First-principles data

In3SbP2 (#119) ((110) biaxial strain, ε∥ = -1.5%, ε⊥ = 0) was studied in WC, where its lowest optical phonon at the zone centre (negative if imaginary) equals 32.33 cm⁻¹.

MnHfSi (manganese hafnium silicide) (#63) was studied in GGA-PBEsol, where its volume equals 14.6 Å³ per atom.

Within PW91, RbLiBa2Cl6 (P4/mmm) (at 3 GPa) is found to have a volume of 36.5 Å³ per atom.

Within PBE+D4, CuLi2Sb (copper lithium antimonide) (#225) (fixed NaLi2Sb cell) (remark: without LO-TO splitting) is found to have a highest zone-center phonon of 252 cm⁻¹.

Within r2SCAN+rVV10, ordered WSe0.5Te1.5 (#6) (uniaxially strained by +3% along [010], zero transverse strain) is found to have a density of states within about 0.4 eV of the Fermi level of 0.233 states/eV per atom.

Mg3ZnTe4 (P-43m) (+2% biaxial strain in the (111) plane, other dimensions held) was studied in GGA-PBE, where its hole mass (harmonic mean over directions) equals 0.344 m_e, its energy relative to the unstrained cell equals 6.694 meV/atom and its mean in-plane stress, positive in tension equals 1.569 GPa.

Experimentally, Mg2SiO4 (Fd-3m) has a volume of 9.36 Å³/atom (diffraction). ringwoodite (magnesium orthosilicate) was studied in GGA-PBE, where its volume equals 9.7 Å³ per atom.

IrCuAs2I2 (#14) (pressure: 4 GPa) was studied in PBE+D3(BJ), where its volume equals 20.4 Å³ per atom.

Ge5Si (#44) ((001) biaxial strain, ε∥ = +1%, ε⊥ = 0) was studied in SevenNet-0 (machine-learned potential), where its lowest optical phonon at the zone centre (negative if imaginary) equals 69.58 cm⁻¹.

BaSrCoNiO5 (#47) (under biaxial strain of -1.5% in the (100) plane) was studied in GGA-PBE, where its lattice constant a equals 3.814 Å, its lattice constant b equals 5.495 Å, its lattice constant c equals 5.511 Å, its density equals 6.075 g/cm³, its mean distance to the nearest neighbour equals 2.063 Å and its shortest distance from Sr to its first shell of neighbours equals 2.695 Å.

Sn3ZnS2Se2 (#139) was studied in GGA-PBE, where its volume equals 24.5 Å³ per atom.

A two-dimensional crystal of GeBiInTe4 (uniaxial Δa/a0 = +1.2%, with a the shortest lattice vector) was studied in MS2 (remark: doubtful: the gap is so narrow that the bands may be crossed or inverted), where its calculated band gap equals 0.12 eV.

Within DFT-LDA, ordered Sc0.5In0.5N (#141) is found to have a formation energy of -1.11 eV per atom.

Within PBE+D3(BJ), NbW3Se8 (niobium tungsten selenide) (#25) (uniaxially strained by +1.2% along [100]) is found to have a volume of 20.3 Å³ per atom.

wurtzite GaAs (P63mc) (-1% biaxial strain in the (10-10) plane) was studied in GGA-PBE, where its energy relative to the unstrained cell equals 2.140 meV/atom and its mean in-plane stress, positive in tension equals -1.416 GPa.

Within GGA-PBEsol, NaAgHgO2 (I4mm) (at 5 GPa) is found to have a volume of 14.3 Å³ per atom.